Calculated properties

With PBE, we obtain for rhombohedral AgAl (No. 166) (+1.6% uniaxial strain along [0001]) a lattice constant a of 2.952 Å, a unit-cell parameter c of 13.57 Å, a ρ_calc of 6.557 g/cm^3, a ⟨dNN⟩ of 2.832 Å, a shortest Ag nearest-neighbour distance of 2.832 Å and a first-shell Ag bond distance (max.) of 2.952 Å.

Calculations on orthorhombic Pb2ZrSnO6 (No. 38) with PBEsol yield a lattice constant a of 4.127 Å, a cell length b of 8.210 Å, a unit-cell parameter c of 8.303 Å, a ρ_calc of 8.503 g/cm^3 and a ⟨dNN⟩ of 2.137 Å.

With PBE+U, we obtain for monoclinic LiSiVO5 (No. 11) a lattice constant a of 4.723 Å, a cell length b of 6.266 Å, a unit-cell parameter c of 6.404 Å and a β (conventional cell) of 93.70 °.

With PBEsol, we obtain for tetragonal CoAgAl2 (No. 123) (at 6 GPa) a lattice constant a of 2.823 Å, a unit-cell parameter c of 6.561 Å, a ρ_calc of 7.010 g/cm^3, a ⟨dNN⟩ of 2.509 Å and an average distance from the Ag site to its 8 nearest neighbors of 2.757 Å.

With PBE, we obtain for monoclinic CoNiAl (No. 8) (-2% biaxial strain in the (001) plane) a lattice constant a of 12.11 Å, a cell length b of 2.729 Å, a unit-cell parameter c of 4.155 Å, a ρ_calc of 6.998 g/cm^3, a ⟨dNN⟩ of 2.408 Å and a shortest Co nearest-neighbour distance of 2.380 Å.

With PBEsol, we obtain for hexagonal Ta3SnS6 (No. 193) a lattice constant a of 5.729 Å, a unit-cell parameter c of 14.49 Å, a ρ_calc of 6.884 g/cm^3, a ⟨dNN⟩ of 2.496 Å, a shortest S nearest-neighbour distance of 2.458 Å and a first-shell S bond distance (max.) of 2.474 Å.

With LDA, we obtain for tetragonal SrPd2Sb2 (No. 139) (at 8 GPa) a lattice constant a of 4.438 Å, a unit-cell parameter c of 10.64 Å, a ρ_calc of 8.620 g/cm^3, a ⟨dNN⟩ of 2.739 Å and an average distance from the Sb site to its 5 nearest neighbors of 2.602 Å. Experiment gives SrPd2Sb2 (high-temperature form, ThCr2Si2 type, I4/mmm) at ambient pressure a = 4.588, c = 10.737 Å.

Calculations on triclinic La3Y3TaNbO14 (No. 1) (+0.8% biaxial strain in the (001) plane) with PBEsol yield a lattice constant a of 6.552 Å, a cell length b of 6.572 Å, a unit-cell parameter c of 7.570 Å, a ρ_calc of 6.423 g/cm^3, a ⟨dNN⟩ of 2.103 Å and a shortest O nearest-neighbour distance of 1.949 Å.

With r2SCAN, we obtain for rhombohedral LaSbSc2O6 (No. 155) (at 12 GPa) a lattice constant a of 5.634 Å, a unit-cell parameter c of 13.39 Å, a ρ_calc of 6.042 g/cm^3, a ⟨dNN⟩ of 2.088 Å, a shortest Sc nearest-neighbour distance of 2.032 Å and a first-shell Sc bond distance (max.) of 2.076 Å.

With PBEsol, we obtain for monoclinic AlNbO4 (C2/m) (+2.4% uniaxial strain along [100]) a lattice constant a of 12.44 Å, a cell length b of 3.737 Å, a unit-cell parameter c of 6.453 Å, a ρ_calc of 4.287 g/cm^3, a ⟨dNN⟩ of 1.865 Å and a shortest Nb nearest-neighbour distance of 1.795 Å. Experiment gives AlNbO4 (C2/m) a = 12.156, b = 3.735, c = 6.489 Å (X-ray powder diffraction, on the paper's own axes).

Calculations on tetragonal MgZnF4 (No. 113) (+2% biaxial strain in the (001) plane) with PBE yield a lattice constant a of 4.842 Å, a unit-cell parameter c of 6.177 Å, a ρ_calc of 3.800 g/cm^3, a ⟨dNN⟩ of 2.029 Å, a shortest Mg nearest-neighbour distance of 2.021 Å and a first-shell Mg bond distance (max.) of 2.070 Å.

With PBE, we obtain for orthorhombic Al4P2AsSb (No. 25) (at 6 GPa) a lattice constant a of 3.956 Å, a cell length b of 7.928 Å, a unit-cell parameter c of 5.588 Å, a ρ_calc of 3.473 g/cm^3, a ⟨dNN⟩ of 2.393 Å and a shortest Al nearest-neighbour distance of 2.362 Å.

With PBEsol, we obtain for orthorhombic HfTa2TiSi4 (No. 47) (at 20 GPa) a lattice constant a of 3.503 Å, a cell length b of 4.322 Å, a unit-cell parameter c of 7.391 Å, a ρ_calc of 10.40 g/cm^3, a ⟨dNN⟩ of 2.527 Å and a shortest Ta nearest-neighbour distance of 2.527 Å.

With rev-vdW-DF2, we obtain for monoclinic SnMoSe4 (No. 10) a lattice constant a of 5.733 Å, a cell length b of 3.563 Å, a unit-cell parameter c of 6.908 Å, a ρ_calc of 6.251 g/cm^3, a ⟨dNN⟩ of 2.582 Å and a β (conventional cell) of 92.89 °.

Calculations on α-Ga2O3 (R-3c) (+1.2% uniaxial strain along [0001]) with PBE yield a lattice constant a of 5.053 Å, a unit-cell parameter c of 13.81 Å, a ρ_calc of 6.118 g/cm^3, a ⟨dNN⟩ of 1.957 Å, a shortest Ga nearest-neighbour distance of 1.957 Å and a first-shell Ga bond distance (max.) of 2.113 Å. In experiments on unstrained Ga2O3 (corundum, R-3c), a = 4.982, c = 13.439 Å. In experiments on unstrained Ga2O3 (α (corundum), R-3c), the density is 6.4762 g/cm³ (297 K, X-ray density).

With PBEsol, we obtain for tetragonal MnPtNi6 (No. 123) a lattice constant a of 3.556 Å, a unit-cell parameter c of 7.133 Å, a ρ_calc of 11.09 g/cm^3 and a ⟨dNN⟩ of 2.489 Å.

Calculations on rhombohedral InAlO3 (No. 161) with PBE yield a lattice constant a of 5.199 Å, a unit-cell parameter c of 13.52 Å, a ρ_calc of 5.977 g/cm^3, a ⟨dNN⟩ of 1.951 Å, a shortest O nearest-neighbour distance of 1.906 Å and a first-shell O bond distance (max.) of 2.301 Å.

Calculations on TiTa2NbC4 (Cmmm) (-1.6% biaxial strain in the (001) plane) with LDA yield a lattice constant a of 6.108 Å, a cell length b of 8.642 Å, a unit-cell parameter c of 3.135 Å, a ρ_calc of 11.05 g/cm^3, a ⟨dNN⟩ of 2.154 Å and a shortest Ti nearest-neighbour distance of 2.133 Å.

With PBEsol, we obtain for CdZnC4N4S4 (I-4) (-2.4% biaxial strain in the (001) plane) a lattice constant a of 10.76 Å, a unit-cell parameter c of 4.894 Å, a ρ_calc of 2.402 g/cm^3, a ⟨dNN⟩ of 1.458 Å, a shortest C nearest-neighbour distance of 1.175 Å and a first-shell C bond distance (max.) of 1.175 Å. Experimentally, unstrained CdZnC4N4S4 (I-4) has a = 11.135, c = 4.376 Å (X-ray diffraction).

Calculations on orthorhombic As3N5 (No. 44) (+1.2% biaxial strain in the (100) plane) with r2SCAN yield a lattice constant a of 2.838 Å, a cell length b of 13.89 Å, a unit-cell parameter c of 4.721 Å, a ρ_calc of 5.262 g/cm^3, a ⟨dNN⟩ of 1.815 Å and a shortest As nearest-neighbour distance of 1.745 Å.

Calculations on hexagonal TiCoSi (No. 189) (+1.5% uniaxial strain along [0001]) with PBEsol yield a lattice constant a of 5.938 Å, a unit-cell parameter c of 3.740 Å, a ρ_calc of 5.885 g/cm^3, a ⟨dNN⟩ of 2.394 Å, a shortest Si nearest-neighbour distance of 2.300 Å and a first-shell Si bond distance (max.) of 2.600 Å.

Calculations on tetragonal Sc3Si2N3O4 (No. 119) with r2SCAN yield a lattice constant a of 3.496 Å, a unit-cell parameter c of 18.60 Å, a ρ_calc of 4.341 g/cm^3, a ⟨dNN⟩ of 1.914 Å, a shortest Sc nearest-neighbour distance of 2.042 Å and a first-shell Sc bond distance (max.) of 2.702 Å.

With PBE, we obtain for trigonal LaYO3 (No. 156) (+2.4% uniaxial strain along [1-100]) a lattice constant a of 3.863 Å, a unit-cell parameter c of 6.046 Å, a ρ_calc of 5.997 g/cm^3, a ⟨dNN⟩ of 2.328 Å, a shortest La nearest-neighbour distance of 2.349 Å and a first-shell La bond distance (max.) of 2.667 Å.

With PBE, we obtain for orthorhombic Co4Pd (No. 63) a lattice constant a of 13.13 Å, a cell length b of 4.410 Å, a unit-cell parameter c of 4.113 Å, a ρ_calc of 9.544 g/cm^3, a ⟨dNN⟩ of 2.452 Å and a shortest Co nearest-neighbour distance of 2.421 Å.

Calculations on cubic Ge (No. 229) (at 0.5 GPa) with PBE yield a lattice constant a of 3.369 Å, a ρ_calc of 6.310 g/cm^3, a ⟨dNN⟩ of 2.917 Å and an average distance from the Ge site to its 8 nearest neighbors of 2.917 Å. Measurements on Ge (Fd-3m) at ambient pressure find a density of 5.323 g/cm³ (at STP).

With PBEsol, we obtain for merenskyite (PdTe2) (+1.6% biaxial strain in the (0001) plane) a lattice constant a of 4.105 Å, a unit-cell parameter c of 4.973 Å, a ρ_calc of 8.276 g/cm^3, a ⟨dNN⟩ of 2.712 Å, a shortest Te nearest-neighbour distance of 2.712 Å and a first-shell Te bond distance (max.) of 2.712 Å. In experiments on unstrained PdTe2 (Cd(OH)2 (C6) type, P-3m1), the density is 8.33 g/cm³ (single crystal, pycnometry). In experiments on unstrained PdTe2 (merenskyite, P-3m1), a = 4.037, c = 5.132 Å.

With PBE, we obtain for orthorhombic Fe3CoB2 (No. 42) (+0.8% uniaxial strain along [010]) a lattice constant a of 4.203 Å, a cell length b of 7.142 Å, a unit-cell parameter c of 7.134 Å, a ρ_calc of 7.696 g/cm^3, a ⟨dNN⟩ of 2.137 Å and a shortest Co nearest-neighbour distance of 2.150 Å.

With PBE, we obtain for orthorhombic MgCu2ZnO4 (No. 47) a lattice constant a of 3.031 Å, a cell length b of 4.244 Å, a unit-cell parameter c of 6.047 Å, a ρ_calc of 5.993 g/cm^3 and a ⟨dNN⟩ of 2.119 Å.

Calculations on orthorhombic Ni4AuCuSn2 (No. 38) (+1% uniaxial strain along [100]) with PBEsol yield a lattice constant a of 4.348 Å, a cell length b of 5.576 Å, a unit-cell parameter c of 9.001 Å, a ρ_calc of 11.15 g/cm^3, a ⟨dNN⟩ of 2.565 Å and a shortest Cu nearest-neighbour distance of 2.550 Å.

With PBE, we obtain for rhombohedral Co3NiAl4 (No. 146) (-0.5% uniaxial strain along [11-20]) a lattice constant a of 6.515 Å, a unit-cell parameter c of 7.967 Å, a ρ_calc of 5.862 g/cm^3, a ⟨dNN⟩ of 2.393 Å, a shortest Co nearest-neighbour distance of 2.381 Å and a first-shell Co bond distance (max.) of 2.896 Å.

With PBEsol, we obtain for Li2HfMoO6 (R3) (-0.8% biaxial strain in the (0001) plane) a lattice constant a of 5.173 Å, a unit-cell parameter c of 14.12 Å, a ρ_calc of 5.851 g/cm^3, a ⟨dNN⟩ of 1.931 Å, a shortest O nearest-neighbour distance of 1.826 Å and a first-shell O bond distance (max.) of 2.104 Å.

Calculations on monoclinic ReWS4 (No. 6) (-1.5% uniaxial strain along [100]) with PBE+D3(BJ) yield a lattice constant a of 5.372 Å, a cell length b of 3.139 Å, a unit-cell parameter c of 6.315 Å, a ρ_calc of 8.106 g/cm^3, a ⟨dNN⟩ of 2.390 Å and a shortest Re nearest-neighbour distance of 2.373 Å.